First-principles data

formula & space group & system & method & result & observed \\
\hline
zirconium diantimonide (ZrSb2) & P4/nmm & - & TPSS & average volume per atom 24.4 Å³/atom & ZrSb2 (Pnnm): volume 24.13 Å³/atom (diffraction) \\
barium zinc oxide (BaZnO2) & Cmcm & (010) in-plane biaxial strain of +3% & HSE06 hybrid DFT & calculated band gap 3.69 eV & - \\
B4HfZr & Immm & - & MACE-MPA-0 (machine-learned potential) & incompressibility 249 GPa & - \\
BaRh2Sn & R-3m & -0.75% [0001] uniaxial strain & TM & calculated band gap 0.00 eV & - \\